Crystal, Space group, System, Functional, Remark, Result, experiment
Si4CGe3, "C2, monoclinic", "neutral C self-interstitial (C_{i}), cell size N_atoms = 64", r²SCANh, doubtful, calculated largest eigenvalue gap in the neighborhood of the Fermi level 0.804 eV; calculated occupied-unoccupied gap 0.804 eV, -
Y2Sc3AlN6, "C2, monoclinic", "Zr-on-Sc substitution (Zr_{Sc}) (site 2 of 3), 1/12 substitution", HSE06 hybrid DFT, -, calculated largest eigenvalue gap in the neighborhood of the Fermi level 1.264 eV; calculated occupied-unoccupied gap 0.000 eV, -
Zn2SnGeP4, "I-4, tetragonal", -, DFT-LDA, -, calculated largest eigenvalue gap in the neighborhood of the Fermi level 0.937 eV; calculated occupied-unoccupied gap 0.937 eV, -
NaAgGa2S4, "I-4, tetragonal", "neutral vacancy on the Ga sublattice (V_{Ga}) (site 1 of 2), cell size N_atoms = 32", HSE06 hybrid DFT, -, calculated largest eigenvalue gap in the neighborhood of the Fermi level 1.885 eV; calculated occupied-unoccupied gap 0.428 eV; net spin magnetic moment per cell 3 Bohr magnetons; maximum local spin moment 0.357 Bohr magnetons, -
YCu4In, "F-43m, cubic", "Ga-on-In substitution (Ga_{In}), 1/4 substitution", r²SCAN0, -, calculated largest eigenvalue gap in the neighborhood of the Fermi level 0.624 eV; calculated occupied-unoccupied gap 0.624 eV, -
1T-hafnium(IV) sulfide, -, "Fe-on-Hf substitution (Fe_{Hf}), 1/9 substitution", HSE06 hybrid DFT, doubtful, calculated largest eigenvalue gap in the neighborhood of the Fermi level 0.452 eV, "undoped HfS2 (P-3m1): band gap 2.06 eV (20 K, transmittance and thermoreflectance)"
chalcopyrite-type CuPN2, -, -, vdW-DF-cx, -, calculated largest eigenvalue gap in the neighborhood of the Fermi level 1.868 eV; calculated occupied-unoccupied gap 1.868 eV, -
triclinic strontium magnesium molybdenum oxide, -, "P-on-O substitution (P_{O}) (site 1 of 3), 1/18 substitution", HSE06 hybrid DFT, doubtful, calculated largest eigenvalue gap in the neighborhood of the Fermi level 1.267 eV, "undoped Sr2MgMoO6 (P-1): optical gap 2.7 eV (at room temperature, from the onset of optical absorption)"
Sn4Ge4SeTe7, "P1, triclinic", "neutral vacancy on the Sn sublattice (V_{Sn}) (site 1 of 4), cell size N_atoms = 32", SG4, -, calculated largest eigenvalue gap in the neighborhood of the Fermi level 0.468 eV; calculated occupied-unoccupied gap 0.000 eV, -
Cs5HF4, "I4/m, tetragonal", "neutral Cs self-interstitial (Cs_{i}), cell size N_atoms = 30", DD-RSH-CAM, -, calculated largest eigenvalue gap in the neighborhood of the Fermi level 4.271 eV; net spin magnetic moment per cell 1 Bohr magnetons; maximum local spin moment 0.039 Bohr magnetons, -
orthorhombic potassium trifluoromanganate, "Pnma, orthorhombic", -, HSE06 hybrid DFT, not the ground state; doubtful: two programs disagree under PBEsol, calculated largest eigenvalue gap in the neighborhood of the Fermi level 3.919 eV; calculated occupied-unoccupied gap 3.919 eV, -
Y2Sc3In3N8, "C2/m, monoclinic", "Ge-on-N substitution (Ge_{N}) (site 3 of 5), 1/16 substitution", HSE06 hybrid DFT, -, calculated largest eigenvalue gap in the neighborhood of the Fermi level 0.494 eV; calculated occupied-unoccupied gap 0.494 eV; net spin magnetic moment per cell 1 Bohr magnetons; maximum local spin moment 0.339 Bohr magnetons, -
AgGaBr2I2, "P1, triclinic", -, DFT (PBEsol), -, calculated largest eigenvalue gap in the neighborhood of the Fermi level 2.412 eV; calculated occupied-unoccupied gap 2.412 eV, -
BaSc2Se4O12, P-1, "Bi substituting for Se (site 2 of 2), 1 in 8", r2SCAN meta-GGA, -, calculated largest eigenvalue gap in the neighborhood of the Fermi level 4.181 eV; calculated occupied-unoccupied gap 0.330 eV, -
beta-barium fluorozirconate, -, -, ωB97X, -, calculated largest eigenvalue gap in the neighborhood of the Fermi level 14.34 eV; calculated occupied-unoccupied gap 14.34 eV, -
LaAl3O6, C2/c, "Sr substituting for La, 1 in 4", DD-RSH-CAM, -, calculated largest eigenvalue gap in the neighborhood of the Fermi level 3.306 eV; calculated occupied-unoccupied gap 3.272 eV; net spin magnetic moment per cell 1 Bohr magnetons; maximum local spin moment 0.472 Bohr magnetons, -